Task: estimate the GGA-PBEsol result for NaCl-type LaAs.
Answer: average volume per atom 28.6 Å³/atom
Experiment gives it a volume of 28.72 Å³/atom (diffraction).

Task: estimate the MACE-MPA-0 (machine-learned potential) result for Ag2S in Cmcm (-0.5% biaxial strain in the (001) plane) (remark: doubtful: it relaxed to a cell whose proportions differ from the given one's by over 8%).
Answer: average volume per atom 22.9 Å³/atom
In the lab, unstrained Ag2S (P21/c) shows a volume of 17.97 Å³/atom (diffraction).

Q: What does PBE+rVV10L give for ZrHfSe4 in P4/mmm?
A: The average volume per atom is 23.4 Å³/atom.

Q: What does PET-OMat-S (machine-learned potential) give for Ga2Al2SbAs3 in R3m (+4.5% biaxial strain in the (11-20) plane)?
A: The average volume per atom is 27.0 Å³/atom.